Calculated properties

Formula & Space group & System & Theory & Remark & Result & lab value \\
\hline
intermetallic BaAuSn & Pmmm & - & r2SCAN meta-GGA & - & N(E) within ~0.2 eV of E$_F$ 0.604 states/eV per atom & - \\
intermetallic MnAu$_4$Mg$_3$ & I4/mmm & +0.75% biaxial strain in the (001) plane & MS-PBEl & - & N(E) within ~0.2 eV of E$_F$ 0.315 states/eV per atom; DOS spin polarization near E$_F$ -10.96 %; maximum local spin moment 4.114 μ_B & - \\
Ru2NiAl & Fm-3m & - & revTPSS & - & N(E) within ~0.2 eV of E$_F$ 1.129 states/eV per atom; mean Fermi velocity ⟨v$_F$⟩ 2.729 10⁵ m/s & - \\
intermetallic CoPd$_5$ & R32 & -1% biaxial strain in the (0001) plane & r2SCAN meta-GGA & - & N(E) within ~0.2 eV of E$_F$ 1.041 states/eV per atom; DOS spin polarization near E$_F$ -60.73 %; maximum local spin moment 2.369 μ_B; ⟨σ$_∥$⟩ (tension positive) -3.324 GPa & - \\
ordered Sc$_3$Hf$_{0.5}$Zr$_{0.5}$O & Cm & - & r2SCAN meta-GGA & - & N(E) within ~0.2 eV of E$_F$ 1.062 states/eV per atom; Voigt–Reuss–Hill shear modulus 48.70 GPa; Young's modulus (Voigt–Reuss–Hill average) 123.9 GPa; Hill-averaged Poisson ratio 0.272; isotropic aggregate V$_P$ 5.587 km/s; transverse wave speed c$_T$ in a polycrystalline solid 3.126 km/s & - \\
intermetallic TiRhCoZn & F-43m & - & EV93 & - & N(E) within ~0.2 eV of E$_F$ 0.188 states/eV per atom; mean Fermi velocity ⟨v$_F$⟩ 3.760 10⁵ m/s & - \\
PdNb2S6 & C2/m & at 0.5 GPa & r2SCAN+D3(BJ) & - & N(E) within ~0.2 eV of E$_F$ 0.141 states/eV per atom & - \\
Sn$_3$Si$_6$C & Imm2 & -0.5% biaxial strain in the (001) plane & mBEEF & doubtful: the k-mesh, or the interpolation on it, may be too coarse & N(E) within ~0.2 eV of E$_F$ 0.127 states/eV per atom & - \\
thallium platinum bismuth oxide (TlPtBiO$_6$) & P312 & - & DFT (PBEsol) & - & N(E) within ~0.2 eV of E$_F$ 0.189 states/eV per atom & - \\
scandium platinum arsenide (ScPt$_5$As) & P4/mmm & on the lattice of ScPt5P & rMS-RPBEl & - & N(E) within ~0.2 eV of E$_F$ 0.192 states/eV per atom & - \\
Li2CaAsP & I4mm & - & WC & - & N(E) within ~0.2 eV of E$_F$ 0.160 states/eV per atom & - \\
intermetallic Au$_4$AgSn & C2/m & - & DFT-LDA & - & N(E) within ~0.2 eV of E$_F$ 0.248 states/eV per atom & - \\
ordered YP$_{0.2}$As$_{0.8}$ & Immm & +2.4% biaxial strain in the (001) plane & DFT (PBEsol) & - & N(E) within ~0.2 eV of E$_F$ 0.116 states/eV per atom; E$_{strain}$ 13.24 meV per atom; ⟨σ$_∥$⟩ (tension positive) 3.783 GPa & - \\
UPTe & I4/mmm & - & LDA (VWN) & - & N(E) within ~0.2 eV of E$_F$ 2.108 states/eV per atom; DOS spin polarization near E$_F$ 69.63 %; maximum local spin moment 1.333 μ_B & ordered moment = 1.4 μB (UGeTe type, for U) \\
1T-TiSe2 & P-3m1 & +1.5% uniaxial strain along [1-100] & vdW-DF3-opt1 & - & N(E) within ~0.2 eV of E$_F$ 0.312 states/eV per atom; mean Fermi velocity ⟨v$_F$⟩ 3.297 10⁵ m/s & - \\
intermetallic Zr$_6$FeGaSn & P-6 & -3% biaxial strain in the (0001) plane, other dimensions held & LAK & - & N(E) within ~0.2 eV of E$_F$ 1.022 states/eV per atom & - \\
ScBi$_2$AlGaN$_5$ & Cm & on the lattice of ScIn2AlGaN5 & SOGGA & - & N(E) within ~0.2 eV of E$_F$ 0.141 states/eV per atom & - \\
titanium carbide (Ti$_6$C) & P-31m & on the lattice of Sc6C & DFT (PBEsol) & - & N(E) within ~0.2 eV of E$_F$ 1.358 states/eV per atom; elastic stiffness constant C$_{11}$ 14.95 GPa; elastic stiffness constant C$_{12}$ 27.27 GPa; elastic stiffness constant C$_{13}$ -28.05 GPa; elastic stiffness constant C$_{33}$ 19.20 GPa; elastic stiffness constant C$_{44}$ 17.29 GPa & - \\
hafnium telluride (Hf$_5$Te$_4$) & I4/m & +0.5% biaxial strain in the (001) plane & r2SCAN meta-GGA & - & N(E) within ~0.2 eV of E$_F$ 0.530 states/eV per atom; E$_{strain}$ 0.467 meV per atom; ⟨σ$_∥$⟩ (tension positive) 0.492 GPa & - \\
intermetallic AgCuCoSn & Pmmm & - & vdW-DF2 & - & N(E) within ~0.2 eV of E$_F$ 0.659 states/eV per atom; mean Fermi velocity ⟨v$_F$⟩ 3.695 10⁵ m/s & - \\
FeAl & Pnma & - & PBEsol+SOC & - & N(E) within ~0.2 eV of E$_F$ 0.752 states/eV per atom; maximum local spin moment 1.876 μ_B; maximum on-site orbital magnetic moment (absolute value) 0.062 μ_B & FeAl (Pm-3m): ordered moment = 0 μB (for Fe) \\
Hf$_2$CS MAX phase & - & -3% biaxial strain in the (0001) plane & SCAN & - & N(E) within ~0.2 eV of E$_F$ 0.156 states/eV per atom & - \\
intermetallic Nb$_2$TaW$_6$ & C2/m & - & r2SCAN meta-GGA & - & N(E) within ~0.2 eV of E$_F$ 0.405 states/eV per atom & - \\
RuO2 & P42/mnm & -3% biaxial strain in the (001) plane & rev-vdW-DF2 & - & N(E) within ~0.2 eV of E$_F$ 0.531 states/eV per atom & - \\